Calculated properties

Compound & Space group & System & Method & Volume [Å³ per atom] & experimental value \\
\hline
cubic Fe4Co8Ga3Si & No. 221 & - & PBEsol & 11.1 & - \\
trigonal Ba3FeSn2O9 & No. 164 & uniaxial strain ∥ [11-20]: -1.6% & optPBE-vdW & 14.0 & - \\
monoclinic Hg5Al2 & No. 15 & - & r²SCAN & 23.2 & - \\
hexagonal Hf2FeCo3 & No. 194 & - & r²SCAN & 13.9 & - \\
rhombohedral C6F15P & No. 148 & at 1.5 GPa & HSE06+D3 & 11.6 & C6F15P (R-3) at ambient pressure: volume = 12.85 Å³/atom (100 K, diffraction) \\
orthorhombic Cd6S5Se & No. 21 & - & Stillinger-Weber (force field) & 25.3 & - \\
tetragonal Ir12FeCo2 & No. 87 & - & PBEsol & 13.4 & - \\
monoclinic Cd2Al3GaTe8 & No. 5 & - & PET-MAD-S 1.6 (machine-learned potential) & 32.9 & - \\
rhombohedral Ga6Al2N5Sb3 & No. 160 & - & PBEsol & 16.3 & - \\
tetragonal NbW7 & No. 123 & uniaxial strain ∥ [110]: +3.6% & r²SCAN & 16.4 & - \\
C12Cl8N4S2 & C2/m & at 3 GPa & r2SCAN+D3(BJ) & 14.5 & - \\
monoclinic SnGe2SeTe2 & No. 8 & uniaxial strain ∥ [010]: -0.75% & PBEsol & 26.3 & - \\
orthorhombic AgSbSe & No. 62 & uniaxial strain ∥ [001]: -1.6% & HSE06 & 29.7 & - \\
Ba3SrMg4 & P4/mmm & +3% uniaxial strain along [001] & r²SCAN & 40.7 & - \\
rhombohedral Cd2Zn3Se3Te2 & No. 160 & at 2 GPa & Stillinger-Weber (force field) & 26.0 & - \\
trigonal NbSn2S2Se4 & No. 156 & ε_biax = +1.2% in the (0001) plane & rev-vdW-DF2 & 23.3 & - \\
orthorhombic Mg2CdS2Te & No. 36 & ε_biax = +3% in the (001) plane & PBEsol & 26.9 & - \\
cubic FeCo7 & No. 225 & ε_biax = +1% in the (001) plane & PBEsol & 10.6 & - \\
hexagonal Mn3Ga & No. 194 & - & SevenNet-0 (machine-learned potential) & 12.0 & - \\
RhRu5 & Cmmm & - & r2SCAN+SOC & 13.6 & - \\
trigonal Ga6TeSe2S3 & No. 156 & - & HSE06+D3 & 24.4 & - \\
orthorhombic CdHg2S2Se & No. 36 & at 1.5 GPa & Stillinger-Weber (force field) & 25.4 & - \\
tetragonal AgPt & No. 123 & - & SevenNet-l3i5 (machine-learned potential) & 16.8 & - \\
tetragonal GeSi2C2Sn & No. 119 & - & PET-OMat-S (machine-learned potential) & 15.7 & - \\